Relaxed structures from a DFT study of Br on O's site in Y3Al5O12 (Ia-3d)

They can include metastable forms and reference structures, such as a clean host or a free molecule. Learned potentials proposed many of the starting structures, and made any amorphous part.

A periodic cell (Al20BrO47Y12, charge +4, net moment 1 μB), relaxed in HSE06 with forces of up to 0.20 eV/Å left:
80
Lattice="6.0052 6.0052 -6.0052 6.0052 6.0052 6.0052 6.0052 -6.0052 -6.0052" pbc="T T T"
Al 11.987 0.025 -11.97
O 11.623 0.656 -10.238
Al 10.471 0.038 -9.09
Al 9.032 -2.827 -8.983
O 13.249 2.397 -8.61
O 9.367 1.214 -8.36
Al 12.046 2.98 -7.469
O 8.269 3.518 -7.188
O 7.821 -0.357 -6.623
O 6.675 -4.223 -6.377
O 12.541 4.298 -6.379
O 11.542 1.755 -6.214
Al 9.016 -1.49 -6
Y 8.964 1.486 -5.97
Y 15.061 4.537 -6.041
Al 8.923 4.51 -5.842
O 6.598 1.769 -5.635
O 10.277 -0.34 -5.42
O 13.871 6.393 -5.39
O 7.752 5.659 -5.28
O 8.411 -2.574 -4.753
O 14.439 2.593 -4.828
O 9.598 3.36 -4.778
Y 6.026 -2.997 -4.49
Al 5.977 2.989 -4.507
Y 11.814 3.319 -4.488
O 11.558 5.525 -4.306
O 6.388 -0.608 -4.224
O 15.34 4.832 -3.667
O 8.666 1.183 -3.613
O 9.356 7.245 -3.589
O 4.714 2.399 -3.365
O 7.206 3.554 -3.374
O 13.237 8.408 -3.372
Y 4.573 0.024 -3.167
Al 15.103 8.905 -3.098
Al 8.992 -2.974 -2.988
Al 7.515 -0.006 -3.001
Al 8.984 2.964 -2.964
Y 7.486 5.986 -3.021
Al 10.478 6.037 -2.985
Y 13.496 6.069 -2.989
Y 10.491 -0.046 -2.932
O 13.209 3.642 -2.697
O 4.81 -2.494 -2.596
O 10.809 2.365 -2.648
O 9.378 4.778 -2.426
O 8.655 -1.188 -2.35
Al 2.092 -0.808 -2.03
O 5.568 5.332 -1.92
O 6.331 0.597 -1.801
O 11.641 6.599 -1.799
Y 6.005 2.964 -1.527
Al 12.036 2.981 -1.506
Y 11.927 8.936 -1.495
O 8.384 2.622 -1.212
O 3.538 3.308 -1.207
O 9.616 8.66 -1.221
O 3.613 -0.312 -1.01
O 7.761 6.33 -0.673
O 10.244 0.357 -0.641
O 11.425 4.2 -0.378
Al 5.913 5.903 -0.289
Al 9.025 7.45 -0.131
Al 6.198 0.113 -0.003
Al 9.059 1.507 -0.035
Y 9.027 4.471 -0.023
Al 12.031 5.968 -0.029
Y 3.003 1.556 0.193
O 5.411 1.784 0.345
O 6.569 4.263 0.345
O 11.377 10.217 0.375
O 10.205 6.35 0.558
O 9.669 2.609 1.172
Al 6.013 3.029 1.501
Br 7.202 6.923 2.028
O 8.758 4.681 2.443
O 4.789 3.624 2.634
O 8.344 7.105 3.356
O 6.388 5.367 4.25

A periodic cell (Al20BrO47Y12, charge +3), relaxed in HSE06 with forces of up to 0.27 eV/Å left:
80
Lattice="6.0052 6.0052 -6.0052 6.0052 6.0052 6.0052 6.0052 -6.0052 -6.0052" pbc="T T T"
O 11.652 0.643 -10.242
Al 10.49 0.07 -9.077
Al 9.133 2.896 -9.104
O 13.241 2.376 -8.648
O 9.383 1.243 -8.342
Al 12.057 2.965 -7.487
O 8.386 3.606 -7.22
O 7.813 -0.336 -6.621
O 6.63 -4.239 -6.397
O 12.554 4.27 -6.402
O 11.532 1.749 -6.238
Al 9.012 -1.485 -6.033
Y 8.98 1.504 -5.966
Y 14.976 4.537 -6.044
Al 17.957 5.991 -5.965
Al 9.079 4.57 -5.877
O 6.607 1.785 -5.637
O 10.274 -0.34 -5.438
O 7.791 5.657 -5.41
O 13.77 6.406 -5.423
O 8.402 -2.583 -4.792
O 14.519 2.737 -4.816
O 9.632 3.364 -4.786
Y 6.028 -3.005 -4.518
Al 5.973 2.985 -4.489
Y 11.91 3.281 -4.496
O 11.582 5.487 -4.262
O 6.366 -0.603 -4.232
O 15.332 4.922 -3.653
O 8.663 1.193 -3.63
O 9.355 7.227 -3.632
O 7.214 3.571 -3.383
O 4.724 2.386 -3.338
O 13.221 8.454 -3.319
Y 4.561 0.014 -3.117
Al 15.052 3.24 -3.073
Al 8.979 -2.989 -3.014
Al 7.506 0.004 -3.025
Al 8.998 2.979 -2.981
Y 7.507 5.985 -3.044
Al 10.476 6.028 -2.992
Y 13.48 6.097 -3.021
Y 10.461 -0.049 -2.916
O 10.799 2.386 -2.658
O 13.223 3.634 -2.676
O 4.837 -2.486 -2.623
O 8.625 -1.201 -2.388
O 9.367 4.787 -2.426
O 5.59 5.345 -1.922
O 6.356 0.634 -1.837
O 11.624 6.596 -1.791
Y 6.017 2.961 -1.517
Al 12.022 2.986 -1.514
Y 11.815 8.902 -1.454
O 3.527 3.327 -1.254
O 8.383 2.644 -1.223
O 9.571 8.633 -1.245
O 4.115 -0.272 -0.715
O 7.768 6.351 -0.66
O 10.205 0.362 -0.632
O 11.415 4.208 -0.381
Al 5.936 5.913 -0.286
Al 6.01 0.076 -0.056
Al 8.995 1.497 -0.04
Y 9.029 4.49 -0.031
Al 12.019 5.978 -0.02
Al 8.978 7.513 -0.024
Y 2.998 1.561 0.124
O 5.4 1.831 0.356
O 6.582 4.27 0.351
O 11.326 10.198 0.428
O 10.194 6.375 0.588
O 9.655 2.576 1.169
Al 6.007 3.041 1.509
Br 7.069 6.79 2.135
O 8.777 4.64 2.415
O 4.761 3.616 2.62
O 8.278 6.88 3.497
Al 7.882 5.056 3.848
O 6.244 5.216 4.319

A periodic cell (Al20BrO47Y12, charge +2, net moment 1 μB), relaxed in HSE06 with forces of up to 0.12 eV/Å left:
80
Lattice="6.0052 6.0052 -6.0052 6.0052 6.0052 6.0052 6.0052 -6.0052 -6.0052" pbc="T T T"
O 11.642 0.651 -10.252
Al 10.499 0.085 -9.065
O 13.238 2.394 -8.682
O 9.38 1.276 -8.38
Al 12.046 3.002 -7.537
O 8.379 3.666 -7.322
O 7.82 -0.337 -6.67
O 6.622 -4.249 -6.423
O 11.448 1.795 -6.365
O 12.602 4.257 -6.414
Al 9.011 -1.487 -6.061
Y 14.986 4.525 -6.051
Y 9.025 1.493 -6.013
Al 17.969 5.984 -5.973
Al 8.997 4.543 -5.903
O 6.629 1.795 -5.67
O 10.252 -0.343 -5.469
O 7.769 5.648 -5.357
O 13.783 6.405 -5.435
O 8.406 -2.586 -4.817
O 14.513 2.719 -4.822
O 9.595 3.346 -4.816
Y 6.035 -3.013 -4.562
Al 5.977 2.977 -4.511
Y 11.906 3.226 -4.536
O 6.41 -0.604 -4.287
O 11.624 5.456 -4.247
O 15.347 4.929 -3.655
O 8.659 1.189 -3.639
O 9.371 7.228 -3.619
O 4.717 2.381 -3.378
O 7.201 3.562 -3.389
O 13.22 8.458 -3.356
Y 4.561 -0.008 -3.192
Al 15.056 3.244 -3.096
Al 8.985 -2.989 -3.03
Al 7.508 -0.002 -3.045
Al 8.987 2.976 -3.006
Y 7.501 5.997 -3.04
Al 10.485 6.011 -3.009
Y 13.489 6.102 -3.035
Y 10.469 -0.032 -2.928
O 4.844 -2.419 -2.679
O 10.777 2.413 -2.669
O 13.24 3.607 -2.696
O 9.362 4.78 -2.452
O 8.625 -1.207 -2.405
O 2.792 0.603 -1.909
O 6.343 0.606 -1.859
O 5.594 5.38 -1.894
O 11.628 6.603 -1.813
Y 5.995 2.964 -1.535
Al 12.031 2.971 -1.549
Y 11.836 8.926 -1.48
O 3.546 3.343 -1.279
O 9.581 8.639 -1.253
O 8.379 2.627 -1.244
O 7.793 6.367 -0.709
O 10.206 0.358 -0.643
O 4.229 -0.371 -0.525
O 11.431 4.207 -0.42
Al 5.965 5.958 -0.227
Al 6.043 0.065 -0.053
Al 9.004 1.496 -0.056
Y 9.014 4.488 -0.062
Al 12.036 5.979 -0.059
Al 8.982 7.512 -0.03
Y 3.026 1.545 0.117
O 5.413 1.818 0.346
O 6.589 4.235 0.294
O 11.32 10.194 0.427
O 10.219 6.375 0.549
O 9.667 2.578 1.142
Al 6.01 3.046 1.479
Br 6.879 6.705 2.014
O 8.764 4.648 2.305
O 4.763 3.619 2.592
Al 9.121 2.937 2.878
Al 7.827 5.149 3.696
O 6.229 5.202 4.331

A periodic cell (Al20BrO47Y12, charge +1), relaxed in HSE06:
80
Lattice="6.0052 6.0052 -6.0052 6.0052 6.0052 6.0052 6.0052 -6.0052 -6.0052" pbc="T T T"
Al 11.972 -0.007 -11.959
O 11.632 0.632 -10.238
Al 10.475 0.016 -9.073
Al 9.055 2.98 -9.027
O 13.237 2.395 -8.668
O 9.37 1.228 -8.401
Al 12.042 3.004 -7.525
O 8.397 3.495 -7.244
O 7.791 -0.348 -6.636
O 6.592 -4.239 -6.39
O 11.405 1.799 -6.397
O 12.622 4.239 -6.388
Al 11.927 -0.058 -6.274
Al 8.997 -1.49 -6.036
Y 9.004 1.507 -6.014
Al 9.031 4.521 -5.955
Y 14.996 4.49 -5.972
O 6.614 1.792 -5.65
O 10.231 -0.346 -5.485
O 7.802 5.658 -5.414
O 13.784 6.381 -5.396
O 8.407 -2.61 -4.806
O 14.495 2.649 -4.807
O 9.598 3.361 -4.783
Y 6.016 -3.002 -4.529
Al 5.994 2.987 -4.502
Y 11.871 3.253 -4.522
O 6.382 -0.602 -4.249
O 11.631 5.463 -4.212
Br 12.698 0.701 -4.148
O 8.644 1.189 -3.617
O 15.334 4.815 -3.614
O 9.378 7.231 -3.615
O 4.783 2.376 -3.366
O 7.223 3.585 -3.384
O 13.212 8.438 -3.361
Y 4.556 0.014 -3.059
Y 7.517 6.002 -3.054
Al 8.998 -2.997 -3.019
Al 7.495 -0.007 -3.026
Al 8.987 2.985 -2.988
Al 15.008 3.006 -3.007
Al 10.493 6.032 -2.983
Y 13.502 6.041 -2.997
Y 10.425 -0.025 -2.874
O 4.833 -2.417 -2.656
O 13.199 3.592 -2.675
O 10.757 2.4 -2.632
O 8.612 -1.215 -2.39
O 9.377 4.788 -2.423
O 2.729 1.113 -2.219
O 5.613 5.353 -1.919
O 6.375 0.611 -1.812
O 11.635 6.619 -1.787
Y 6.007 2.967 -1.527
Al 12.003 2.976 -1.519
Y 11.944 8.972 -1.486
O 8.388 2.628 -1.217
O 3.594 3.379 -1.235
O 9.611 8.65 -1.239
O 7.792 6.366 -0.727
O 4.25 -0.388 -0.559
O 10.192 0.356 -0.596
O 11.411 4.209 -0.39
Al 6.017 0.042 -0.024
Y 3.055 1.53 0.033
Al 8.987 1.503 0.001
Y 9.007 4.502 -0.029
Al 12.01 5.994 -0.023
Al 8.999 7.501 -0.043
O 6.591 4.231 0.296
O 5.412 1.815 0.36
O 11.362 10.211 0.419
O 10.204 6.358 0.575
O 9.613 2.631 1.194
Al 6.007 3.046 1.491
O 8.729 4.733 2.446
O 4.781 3.645 2.621
Al 7.793 5.644 3.589
O 6.292 5.296 4.339

A periodic cell (Al20BrO47Y12, charge -1), relaxed in HSE06 with forces of up to 0.17 eV/Å left:
80
Lattice="6.0052 6.0052 -6.0052 6.0052 6.0052 6.0052 6.0052 -6.0052 -6.0052" pbc="T T T"
O 11.615 0.648 -10.246
Al 10.491 0.005 -9.076
O 13.231 2.394 -8.667
O 9.385 1.194 -8.423
Al 12.048 3.006 -7.515
O 8.323 3.208 -7.226
O 7.79 -0.37 -6.593
O 6.602 -4.262 -6.429
O 11.404 1.803 -6.392
O 12.678 4.227 -6.39
Al 11.939 -0.042 -6.244
Al 8.939 4.612 -6.203
Al 9.01 -1.515 -6.012
Al 5.989 -0.02 -5.987
Y 8.994 1.515 -5.971
Y 15.015 4.489 -5.998
Al 5.998 5.962 -5.951
O 6.592 1.76 -5.609
O 10.243 -0.365 -5.458
O 13.831 6.381 -5.388
O 7.74 5.594 -5.222
O 9.56 3.429 -4.859
O 8.385 -2.65 -4.817
O 14.525 2.681 -4.842
Y 6.01 -3.021 -4.527
Al 6.023 2.989 -4.489
Y 11.812 3.288 -4.544
O 6.355 -0.629 -4.211
O 11.7 5.484 -4.163
Br 12.713 0.734 -4.111
O 8.645 1.203 -3.614
O 15.359 4.803 -3.624
O 9.399 7.233 -3.613
O 4.834 2.4 -3.356
O 13.196 8.386 -3.397
O 7.233 3.577 -3.348
Y 7.535 6 -3.053
Al 7.493 0.001 -3.03
Al 8.992 3.027 -3.012
Al 10.511 6.039 -2.983
Al 15.013 8.968 -3.01
Y 4.511 -0.037 -2.924
Y 10.44 -0.047 -2.883
Y 13.525 6.009 -2.946
O 10.749 2.429 -2.653
O 13.192 3.626 -2.686
O 4.809 -2.425 -2.621
O 8.615 -1.222 -2.419
O 2.765 1.305 -2.413
O 9.395 4.802 -2.416
O 5.627 5.374 -1.903
O 6.416 0.622 -1.793
O 11.64 6.605 -1.757
Y 6.003 2.972 -1.522
Al 12.01 2.981 -1.538
Y 11.984 8.959 -1.49
O 9.616 8.639 -1.254
O 8.41 2.649 -1.202
O 3.622 3.402 -1.229
O 7.796 6.377 -0.698
O 10.206 0.364 -0.604
O 4.413 -0.377 -0.422
O 11.42 4.187 -0.376
Y 3.022 1.433 -0.084
Al 6.088 0.076 0.021
Al 9.014 1.511 -0.003
Y 8.981 4.51 0.043
Al 9.017 7.503 -0.036
O 6.591 4.248 0.301
O 5.449 1.837 0.351
O 11.366 10.194 0.427
O 10.2 6.346 0.588
O 9.63 2.621 1.208
Al 6.01 3.054 1.485
O 8.653 4.705 2.401
O 4.779 3.634 2.607
Al 3.003 2.988 2.961
Al 9.035 9.017 2.965
Al 7.887 5.686 3.765
O 6.231 5.258 4.311

A periodic cell (Al20BrO47Y12, net moment 1 μB), relaxed in HSE06 with forces of up to 0.13 eV/Å left:
80
Lattice="6.0052 6.0052 -6.0052 6.0052 6.0052 6.0052 6.0052 -6.0052 -6.0052" pbc="T T T"
Al 11.986 0.004 -11.945
O 11.642 0.651 -10.229
Al 10.479 0.013 -9.08
Al 9.048 2.984 -9.014
O 13.226 2.371 -8.677
O 9.38 1.23 -8.408
Al 12.042 3.004 -7.532
O 8.423 3.486 -7.242
O 7.782 -0.349 -6.641
O 6.619 -4.227 -6.385
O 11.411 1.792 -6.409
O 12.602 4.24 -6.398
Al 11.917 -0.067 -6.28
Al 8.987 -1.495 -6.051
Y 15.063 4.488 -6.053
Y 8.999 1.504 -6.002
Al 9.037 4.521 -5.957
O 6.605 1.794 -5.646
O 10.225 -0.36 -5.536
O 7.816 5.657 -5.388
O 13.783 6.385 -5.407
O 8.392 -2.615 -4.818
O 14.48 2.648 -4.81
O 9.607 3.365 -4.782
Y 6.015 -2.996 -4.53
Al 6.013 2.986 -4.493
Y 11.898 3.249 -4.52
O 6.375 -0.589 -4.262
O 11.629 5.463 -4.216
Br 12.634 0.679 -4.137
O 8.649 1.186 -3.612
O 15.338 4.817 -3.608
O 9.375 7.224 -3.635
O 4.791 2.38 -3.368
O 7.24 3.574 -3.372
O 13.216 8.447 -3.369
Y 4.564 0.021 -3.067
Y 7.52 5.998 -3.054
Al 8.986 -3.01 -3.025
Al 7.494 0 -3.042
Al 9.008 2.972 -2.983
Al 15.013 3.022 -3.023
Al 10.493 6.033 -2.986
Y 13.504 6.056 -3.008
Y 10.432 -0.117 -2.79
O 4.838 -2.407 -2.662
O 13.209 3.594 -2.667
O 10.764 2.434 -2.618
O 8.539 -1.251 -2.409
O 9.373 4.796 -2.417
O 2.746 1.131 -2.236
O 5.62 5.344 -1.93
O 6.373 0.616 -1.822
O 11.63 6.609 -1.792
Y 6.011 2.964 -1.53
Al 12.009 2.983 -1.514
Y 11.875 9.041 -1.482
O 9.576 8.577 -1.26
O 8.387 2.631 -1.209
O 3.597 3.373 -1.24
O 7.774 6.347 -0.714
O 4.246 -0.381 -0.57
O 10.22 0.418 -0.556
O 11.409 4.212 -0.384
Al 6.025 0.03 -0.032
Y 3.056 1.53 0.027
Al 8.984 1.514 0.017
Y 9.008 4.5 -0.03
Al 12.005 6.009 -0.035
Al 8.972 7.487 -0.03
O 5.417 1.803 0.345
O 6.591 4.219 0.289
O 11.387 10.238 0.476
O 10.193 6.356 0.579
O 9.608 2.645 1.206
Al 6.011 3.03 1.479
O 8.738 4.74 2.443
O 4.759 3.614 2.569
Al 7.812 5.673 3.567
O 6.362 5.314 4.378

A periodic cell (Al20BrO47Y12, net moment 1 μB), relaxed in HSE06 with forces of up to 0.11 eV/Å left:
80
Lattice="6.0052 6.0052 -6.0052 6.0052 6.0052 6.0052 6.0052 -6.0052 -6.0052" pbc="T T T"
Al 11.983 0.007 -11.945
O 11.642 0.651 -10.225
Al 10.48 0.022 -9.072
O 13.231 2.373 -8.676
O 9.38 1.241 -8.401
Al 12.048 3.006 -7.529
O 8.417 3.545 -7.263
O 7.789 -0.345 -6.641
O 6.616 -4.225 -6.38
O 11.415 1.794 -6.405
O 12.611 4.236 -6.392
Al 11.922 -0.062 -6.27
Al 8.992 -1.493 -6.05
Y 9.008 1.506 -6.001
Y 15.057 4.494 -6.049
Al 9.043 4.531 -5.945
O 6.614 1.801 -5.647
O 10.228 -0.357 -5.529
O 7.816 5.662 -5.385
O 13.785 6.388 -5.404
O 8.396 -2.613 -4.819
O 14.494 2.652 -4.804
O 9.606 3.362 -4.784
Y 6.022 -2.993 -4.529
Al 6.013 2.989 -4.493
Y 11.902 3.237 -4.516
O 6.381 -0.587 -4.262
O 11.635 5.458 -4.208
Br 12.66 0.674 -4.12
O 8.647 1.191 -3.613
O 15.34 4.825 -3.602
O 9.378 7.224 -3.631
O 4.791 2.381 -3.366
O 7.238 3.578 -3.371
O 13.22 8.45 -3.368
Y 4.564 0.026 -3.07
Al 3.052 -3.018 -3.022
Al 8.989 -3.007 -3.025
Al 7.499 0 -3.039
Al 9.006 2.974 -2.982
Al 15.016 3.032 -3.022
Y 7.521 6.002 -3.049
Al 10.495 6.032 -2.984
Y 13.505 6.06 -3.007
Y 10.431 -0.105 -2.804
O 4.843 -2.406 -2.66
O 13.215 3.589 -2.663
O 10.764 2.438 -2.616
O 8.546 -1.25 -2.408
O 9.373 4.797 -2.416
O 2.746 1.093 -2.216
O 5.621 5.351 -1.923
O 6.375 0.614 -1.821
O 11.633 6.612 -1.791
Y 6.014 2.964 -1.527
Al 12.012 2.982 -1.513
Y 11.878 9.038 -1.48
O 9.579 8.587 -1.256
O 8.387 2.633 -1.209
O 3.596 3.372 -1.241
O 7.782 6.352 -0.71
O 4.259 -0.381 -0.551
O 10.218 0.414 -0.559
O 11.416 4.215 -0.384
Al 6.028 0.029 -0.027
Y 3.059 1.529 0.027
Al 8.985 1.513 0.013
Y 9.013 4.501 -0.03
Al 12.012 6.011 -0.034
Al 8.98 7.492 -0.027
O 5.421 1.806 0.348
O 6.593 4.221 0.29
O 11.381 10.237 0.474
O 10.202 6.361 0.578
O 9.617 2.64 1.2
Al 6.014 3.033 1.482
O 8.749 4.734 2.418
O 4.763 3.615 2.573
Al 7.829 5.613 3.598
O 6.343 5.315 4.377

A periodic cell (Al20BrO47Y12, charge +5), relaxed in DD-RSH-CAM with forces of up to 0.30 eV/Å left:
80
Lattice="6.0052 6.0052 -6.0052 6.0052 6.0052 6.0052 6.0052 -6.0052 -6.0052" pbc="T T T"
Al 11.924 0.116 -11.78
O 11.58 0.677 -10.138
Al 10.446 0.021 -9.015
Al 14.988 3.022 -8.978
Al 9.047 -2.807 -8.926
O 13.262 2.406 -8.592
O 10.805 3.397 -8.589
O 9.316 1.201 -8.362
Al 12.045 2.956 -7.452
O 8.059 3.612 -7.14
O 7.811 -0.357 -6.591
O 6.607 -4.244 -6.368
O 12.536 4.29 -6.377
O 11.539 1.746 -6.201
Al 9.006 -1.483 -5.973
Y 8.948 1.484 -5.966
Y 15.051 4.508 -6.033
Al 8.796 4.529 -5.802
O 6.565 1.759 -5.622
O 10.255 -0.329 -5.393
O 13.891 6.373 -5.437
O 7.685 5.727 -5.255
O 14.253 2.404 -4.799
O 9.55 3.374 -4.804
O 8.421 -2.585 -4.741
Y 6.038 -2.967 -4.468
Al 5.996 3.038 -4.539
Y 11.784 3.318 -4.5
O 11.574 5.525 -4.306
O 6.377 -0.615 -4.215
O 15.341 4.819 -3.657
O 8.623 1.184 -3.606
O 9.367 7.244 -3.573
O 4.729 2.482 -3.405
O 7.204 3.581 -3.388
O 13.245 8.415 -3.385
Y 4.597 0.103 -3.196
Al 7.485 -0.01 -2.989
Y 10.397 -0.035 -2.984
Al 8.965 2.98 -2.978
Y 7.488 6.017 -2.964
Al 10.477 6.02 -3.004
Y 13.481 6.037 -2.999
O 10.789 2.377 -2.668
O 13.201 3.633 -2.68
O 9.374 4.781 -2.447
O 8.631 -1.186 -2.348
Al 2.196 -0.912 -2.095
O 5.56 5.342 -1.872
O 6.311 0.596 -1.799
O 11.636 6.564 -1.804
Y 6.013 2.983 -1.52
Al 12.006 2.978 -1.506
Y 11.888 8.793 -1.511
O 8.392 2.613 -1.234
O 3.548 3.34 -1.175
O 9.584 8.645 -1.178
O 3.542 -0.364 -0.998
O 10.288 0.32 -0.651
O 7.748 6.295 -0.641
O 11.433 4.196 -0.371
Al 5.911 5.907 -0.248
Al 9.07 1.479 -0.089
Al 8.987 7.419 -0.122
Al 6.213 0.112 -0.002
Y 9.047 4.456 -0.034
Al 12.027 5.947 -0.021
Y 3.014 1.554 0.191
O 11.465 10.272 0.273
O 5.423 1.783 0.352
O 6.542 4.269 0.372
O 10.203 6.353 0.54
O 9.684 2.562 1.112
Al 6.003 3.037 1.514
Br 7.343 6.995 2.199
O 8.89 4.648 2.41
O 4.787 3.616 2.68
Al 9.141 2.832 2.8
O 6.642 5.772 3.445
O 8.54 7.277 3.366

A periodic cell (Al20BrO47Y12, charge +4, net moment 1 μB), relaxed in DD-RSH-CAM with forces of up to 0.14 eV/Å left:
80
Lattice="6.0052 6.0052 -6.0052 6.0052 6.0052 6.0052 6.0052 -6.0052 -6.0052" pbc="T T T"
Al 11.989 0.017 -11.969
O 11.617 0.644 -10.243
Al 10.474 0.042 -9.089
Al 9.04 -2.807 -8.959
O 13.254 2.419 -8.611
O 9.363 1.217 -8.382
Al 12.051 2.98 -7.467
O 8.261 3.525 -7.188
O 7.82 -0.353 -6.604
O 6.664 -4.223 -6.376
O 12.532 4.298 -6.372
O 11.556 1.756 -6.219
Al 9.013 -1.487 -5.992
Y 8.957 1.486 -5.965
Y 15.07 4.545 -6.048
Al 8.889 4.506 -5.846
O 6.579 1.767 -5.631
O 10.272 -0.336 -5.44
O 13.884 6.392 -5.406
O 7.743 5.658 -5.269
O 14.505 2.589 -4.835
O 9.579 3.366 -4.785
O 8.427 -2.574 -4.75
Y 6.03 -3.005 -4.491
Al 5.971 2.986 -4.504
Y 11.783 3.332 -4.49
O 11.571 5.538 -4.298
O 6.382 -0.599 -4.216
O 8.668 1.181 -3.596
O 15.342 4.835 -3.647
O 9.359 7.245 -3.58
O 4.711 2.412 -3.354
O 7.198 3.532 -3.368
O 13.234 8.416 -3.377
Y 4.563 0.021 -3.161
Al 8.995 -2.972 -2.986
Al 7.513 -0.007 -3.001
Al 8.977 2.965 -2.964
Y 7.484 5.988 -3.023
Al 10.482 6.041 -2.988
Y 13.499 6.075 -2.985
Y 10.503 -0.037 -2.92
O 13.213 3.631 -2.705
O 4.815 -2.518 -2.596
O 10.807 2.393 -2.646
O 8.663 -1.181 -2.361
O 9.381 4.782 -2.448
Al 2.075 -0.817 -2.048
O 5.569 5.349 -1.922
O 6.334 0.579 -1.795
O 11.641 6.589 -1.799
Y 6.008 2.955 -1.522
Al 12.045 2.982 -1.507
Y 11.934 8.94 -1.489
O 8.401 2.622 -1.212
O 3.523 3.314 -1.196
O 9.609 8.657 -1.219
O 3.562 -0.322 -1.015
O 7.769 6.321 -0.685
O 10.246 0.357 -0.633
O 11.446 4.197 -0.377
Al 5.91 5.903 -0.295
Al 9.034 7.429 -0.151
Al 6.22 0.117 0.004
Al 9.067 1.508 -0.038
Y 9.027 4.472 -0.029
Al 12.031 5.965 -0.026
Y 2.996 1.551 0.198
O 5.427 1.779 0.347
O 6.548 4.258 0.337
O 11.368 10.208 0.387
O 10.206 6.34 0.546
O 9.661 2.611 1.163
Al 6.012 3.03 1.503
Br 7.217 6.965 2.01
O 8.765 4.668 2.453
O 4.793 3.619 2.636
Al 9.103 2.899 2.893
O 8.333 7.084 3.339
O 6.387 5.361 4.271

A periodic cell (Al20BrO47Y12, charge +3), relaxed in DD-RSH-CAM with forces of up to 0.20 eV/Å left:
80
Lattice="6.0052 6.0052 -6.0052 6.0052 6.0052 6.0052 6.0052 -6.0052 -6.0052" pbc="T T T"
O 11.651 0.632 -10.248
Al 10.493 0.077 -9.078
O 13.243 2.392 -8.65
O 9.38 1.248 -8.364
Al 12.059 2.966 -7.489
O 8.395 3.621 -7.218
O 7.814 -0.33 -6.604
O 6.614 -4.238 -6.4
O 12.543 4.267 -6.399
O 11.543 1.753 -6.245
Al 9.01 -1.482 -6.035
Y 8.98 1.509 -5.961
Y 14.976 4.523 -6.035
Al 17.96 5.986 -5.965
Al 9.074 4.573 -5.876
O 6.59 1.786 -5.637
O 10.269 -0.335 -5.463
O 7.796 5.663 -5.415
O 13.772 6.399 -5.442
O 8.415 -2.581 -4.794
O 14.543 2.73 -4.81
O 9.621 3.369 -4.788
Y 6.032 -3.013 -4.524
Al 5.971 2.985 -4.488
Y 11.895 3.287 -4.496
O 11.59 5.496 -4.253
O 6.362 -0.591 -4.228
O 8.665 1.188 -3.612
O 15.334 4.932 -3.637
O 9.357 7.227 -3.621
O 7.21 3.555 -3.379
O 4.727 2.401 -3.331
O 13.215 8.472 -3.321
Al 3.139 -3.113 -3.116
Y 4.553 0.011 -3.118
Al 15.058 3.26 -3.077
Al 8.977 -2.988 -3.014
Al 7.501 0.004 -3.025
Al 8.995 2.982 -2.981
Y 7.505 5.99 -3.048
Al 10.477 6.029 -2.993
Y 13.483 6.111 -3.02
Y 10.46 -0.05 -2.897
O 10.796 2.41 -2.654
O 13.224 3.626 -2.682
O 4.845 -2.509 -2.631
O 8.623 -1.197 -2.397
O 9.364 4.792 -2.439
O 5.595 5.37 -1.925
O 6.352 0.619 -1.837
O 11.623 6.586 -1.794
Y 6.019 2.956 -1.518
Al 12.028 2.989 -1.517
Y 11.801 8.897 -1.455
O 3.512 3.335 -1.258
O 8.398 2.641 -1.223
O 9.56 8.632 -1.245
O 4.12 -0.273 -0.69
O 10.202 0.352 -0.622
O 7.772 6.352 -0.649
O 11.434 4.209 -0.381
Al 5.935 5.918 -0.292
Al 6.012 0.076 -0.055
Al 8.996 1.491 -0.044
Y 9.03 4.495 -0.034
Al 12.02 5.978 -0.019
Al 8.981 7.513 -0.02
Y 3.006 1.563 0.128
O 6.561 4.268 0.343
O 5.414 1.833 0.357
O 11.337 10.194 0.43
O 10.192 6.37 0.577
O 9.643 2.575 1.156
Al 6.001 3.046 1.509
Br 7.092 6.798 2.156
O 8.786 4.624 2.425
O 4.757 3.61 2.621
O 8.267 6.836 3.508
Al 7.867 5.025 3.833
O 6.245 5.207 4.323
